First-principles data

Q: What does r²SCAN0 give for zinc blende aluminum arsenide (space group F-43m, No. 216)?
A: The calculated bandgap energy is 2.94 eV.
As measured, it has a band gap of 2.15 eV (zincblende, 300 K, indirect).

Task: estimate the SCAN result for Ta4AlC3 MAX phase.
Answer: formation energy -0.51 eV per atom

Task: estimate the r²SCAN, corrected for spin-orbit coupling result for rhombohedral SbI3 (space group R-3).
Answer: calculated direct gap Eg^dir 2.07 eV
Measurements on it find a band gap of 2.2 eV.

Q: What does r²SCANh give for LaCoGe3 (space group I4mm, No. 107)?
A: The formation energy is -0.52 eV per atom.

Task: estimate the vdW-DF-cx result for rock salt cesium hydride.
Answer: formation energy -0.26 eV per atom
When it is measured, the formation enthalpy is -54.2 kJ/mol, or -0.281 eV per atom (at 298 K, from a table of recommended values).

Task: estimate the DFT-r2SCAN result for scacchite (manganese dichloride) (space group R-3m, No. 166).
Answer: volume 23.8 Å³ per atom

Q: What does r²SCANh give for ScF3 (space group Pm-3m)?
A: The incompressibility is 100 GPa.
In experiments on ScF3 (Pm-3m), the bulk modulus is 60 GPa (powder, high-pressure diffraction in silicone oil).

Task: estimate the rVV10 result for Sc2Co (space group I4/mcm, No. 140).
Answer: lattice parameter along the a axis 6.298 angstrom and unit-cell edge length c 5.633 angstrom
In the lab, it shows a = 6.374, c = 5.616 Å (CuAl2 type).

Q: What does RPBE, Reuss's bound, as under hydrostatic pressure give for YBCO (Ba2YCu3O7)?
A: The incompressibility is 80 GPa.
Experiment gives it a bulk modulus of 103 GPa (oxygen-deficient O7-δ, high-pressure X-ray diffraction).

Task: estimate the r²SCANh result for CuNb3O8 (space group P21/c, No. 14) (with r2SCAN cell and atomic positions).
Answer: calculated direct gap Eg^dir 1.55 eV
Measurements on CuNb3O8 (P21/c) find a smallest direct gap of 1.45 eV (powder, optical absorption edge).

Task: estimate the optB88-vdW result for scheelite-type SrMoO4 (space group I41/a).
Answer: volume 14.7 Å³ per atom
Experiment gives it a volume of 14.71 Å³/atom (diffraction).

Q: What does B3LYP give for pyrochlore Cd2Re2O7?
A: The volume is 12.6 Å³ per atom.
Measurements on Cd2Re2O7 (Fd-3m) find a volume of 12.13 Å³/atom (diffraction).

Task: estimate the PBE+D3 result for CsOs2O6 (space group Fd-3m).
Answer: formation energy -1.26 eV per atom

Q: What does vdW-DF-cx give for vacancy-ordered double perovskite cesium hexaiodostannate(IV)?
A: The formation energy is -0.95 eV per atom.

Q: What does DFT-HSE06 give for ilmenite FeTiO3 (space group R-3)?
A: The calculated direct gap Eg^dir is 2.42 eV.

Task: estimate the DFT-PBEsol result for sulvanite copper niobium selenide (space group P-43m, No. 215).
Answer: volume 21.9 Å³ per atom

Q: What does r²SCANh give for Tl3CuNb2Se12 (space group P21/c, No. 14) (structure from r2SCAN with the rVV10 vdW correction)?
A: The calculated direct gap Eg^dir is 1.71 eV.

Task: estimate the vdW-DF3-opt2 result for orthorhombic perovskite sodium manganese trifluoride.
Answer: volume 12.6 Å³ per atom
In experiments on it, the volume is 12.76 Å³/atom (diffraction).

Task: estimate the optB86b-vdW result for BaLa2In2S7 (space group Pbam).
Answer: volume 24.3 Å³ per atom

Q: What does DFT (LDA) give for chalcopyrite AgFeSe2?
A: The formation energy is -0.03 eV per atom.

Q: What does rev-vdW-DF2 give for YSAG (yttrium scandium aluminum garnet)?
A: The calculated direct gap Eg^dir is 4.39 eV.
In the lab, it shows a band gap of 6.0 eV (garnet, 298 K).

Q: What does rev-vdW-DF2 give for orthorhombic sodium fluoborate?
A: The calculated bandgap energy is 7.93 eV.

Q: What does optB88-vdW give for ferrous orthosilicate (space group Pnma, No. 62)?
A: The site-resolved spin magnetic moment of Fe is 3.35 μB.
In experiments on it, the ordered moment is 4 μB (fayalite, for Fe, 10 K, M2 site, neutron diffraction).

Q: What does SCAN give for caesium chromate (space group Pnma, No. 62)?
A: The formation energy is -2.20 eV per atom.
In experiments on it, the formation enthalpy is -341.45 kcal/mol (298.15 K, solution calorimetry).